Computed values

When InScAsCl (space group R3m) is calculated with rev-vdW-DF2, the D_calc is 3.828 g/cm3, the average nearest-neighbor distance ⟨d_NN⟩ is 2.634 Å, the a-axis length is 4.061 Å, the cell length c is 24.62 Å and the Sc-site bond length averaged over the 3 nearest neighbours is 2.545 Å.
We ran DFT-PBEsol on Hf5NbN6 (space group C2/m) (-1% uniaxial strain along [100]) and found that its a-axis length is 9.898 Å, its length of lattice vector b is 4.480 Å, its cell length c is 6.358 Å, its D_calc is 13.28 g/cm3, its average nearest-neighbor distance ⟨d_NN⟩ is 2.211 Å and its min. N–1NN distance is 2.191 Å.
When wurtzite InP (ε_[0001] = +1%, uniaxial) is calculated with HSE06@PBE, the calculated direct band gap is 1.217 eV. In experiments on InP (P63mc), the band gap is 1.42 eV (nanostructure, 300 K, photoluminescence).
When MgPbAs₂ (space group P3m1) (in the unit cell of MgSnAs₂) is calculated with DFT (r2SCAN), the average nearest-neighbor distance ⟨d_NN⟩ is 2.585 Å and the Pb-site bond length averaged over the 4 nearest neighbours is 2.717 Å.
When AgZn₂InSe₄ (space group I4̄2m) is calculated with PET-OMAD-S (machine-learned potential), the elastic constant C44 is 29.27 GPa, the Voigt-Reuss-Hill Poisson ratio ν_VRH is 0.335, the polycrystalline longitudinal elastic wave velocity v_l is 3.911 km s⁻¹, the polycrystalline shear wave velocity is 1.946 km s⁻¹ and the Θ_D (elastic) is 223.2 K.
We ran DFT (LDA) on NbWMo₂Ge₈ (space group Pmmm) (ε_[100] = +2%, uniaxial) and found that its average DOS within approximately ±0.4 eV of the Fermi level is 0.298 states/eV per atom.
When SrRuO₃ (space group I4/mcm) (external pressure of 5 GPa) is calculated with DFT-PBEsol, the average volume per atom is 11.6 Å3/atom. As measured, SrRuO3 (Pnma) at ambient pressure has a volume of 12.08 Å³/atom (diffraction).
When AuBr (space group P4₂/ncm) (ε_[100] = -4.5%, uniaxial) is calculated with r2SCAN+D4, the lowest Γ-point phonon frequency excluding acoustic modes (imaginary reported as negative) is 18.63 1/cm.
We ran PBE+D3(BJ) on VPtSe₄ (space group C2/m) and found that its a-axis length is 12.38 Å, its length of lattice vector b is 3.555 Å, its cell length c is 6.299 Å, its D_calc is 7.792 g/cm3, its average nearest-neighbor distance ⟨d_NN⟩ is 2.509 Å and its conventional unit-cell parameter β is 120.2 degrees.
When MgCu2-type LaAl₂ is calculated with MACE-MPA-0 (machine-learned potential), the average volume per atom is 22.4 Å3/atom.
When Pb₂ZrTiO₆ (space group Amm2) (ε_[100] = -1%, uniaxial) is calculated with DFT (LDA), the calculated direct band gap is 2.191 eV.
When AuTe₂Cl (space group Cmcm) (external pressure of 1 GPa) is calculated with DFT-PBEsol (remark: doubtful), the average DOS within approximately ±0.2 eV of the Fermi level is 0.091 states/eV per atom.
When InSbSeTe2 (space group P21/m) is calculated with SCAN, the calculated E_gap is 0.00 eV.
When Sr₂TiGeO₆ (space group Fm3̄m) is calculated with DFT-PBE, the enthalpy of formation is -2.67 eV atom⁻¹.
When CsCdI₂Br (space group Pmm2) is calculated with DFT-PBEsol, the calculated E_gap is 1.17 eV.
When In₇Sb (space group P6̄m2) is calculated with PET-MAD-S 1.6 (machine-learned potential), the enthalpy of formation is 0.04 eV atom⁻¹.
We ran DFT (r2SCAN) on SnSi₇ (space group Amm2) (+1% (001) biaxial strain) and found that its a-axis length is 3.983 Å, its length of lattice vector b is 7.976 Å, its cell length c is 11.09 Å, its D_calc is 2.974 g/cm3, its average nearest-neighbor distance ⟨d_NN⟩ is 2.390 Å and its min. Sn–1NN distance is 2.515 Å.
We ran DFT-PBE on Ru₃Co₅Si₈ (space group Cm) and found that its D_calc is 6.842 g/cm3, its average nearest-neighbor distance ⟨d_NN⟩ is 2.336 Å, its a-axis length is 12.38 Å, its length of lattice vector b is 5.839 Å, its cell length c is 5.523 Å and its conventional unit-cell parameter β is 90.20 degrees.
When Ga₄Al₂N₃P₃ (space group Cm) (-4.5% biaxial strain parallel to (100), zero out-of-plane strain) is calculated with DFT-PBEsol, the average DOS within approximately ±0.4 eV of the Fermi level is 0.034 states/eV per atom, the ΔE vs. the undeformed cell is 56.42 meV/atom and the mean in-plane stress (negative in compression) is -14.36 GPa.
We ran PBE+U on GdMn₄Cu₃O₁₂ (space group Im3̄) and found that its enthalpy of formation is -1.84 eV atom⁻¹.
When ZrWSiN (space group R3m) (at 10 GPa) is calculated with revPBE, the calculated E_gap is 0.00 eV.
We ran DFT-PBE on Mn2SbAs (space group P-6m2) and found that its average DOS within approximately ±0.2 eV of the Fermi level is 0.571 states/eV per atom, its average v_F is 3.881 10⁵ m/s, its electron spin polarization in an energy window around E_F is 1.31 % and its maximum local spin moment is 3.040 μB.
When Zr₂BiAs₃S₁₂ (space group Pm) is calculated with r2SCAN+rVV10 (remark: doubtful), the electron effective mass is 1.02 m_e.
We ran HSE06@PBE on RbNbO3 (space group Pm) (on the lattice of KNbO3) and found that its calculated E_gap is 3.78 eV.